DFT results

Q: What does DFT (LDA) give for orthorhombic Hf$_2$N$_2$BrI (space group Pmm2)?
A: The CBM effective mass is 0.39 m₀.

Q: What does HISS give for tetragonal tantalum phosphide (TaP) (space group I4$_1$md) (+3% (100) biaxial strain)?
A: The theoretical energy gap is 0.0 eV.
Experiment gives unstrained TaP (I41md) a band gap of 0 eV (metallic, no gap).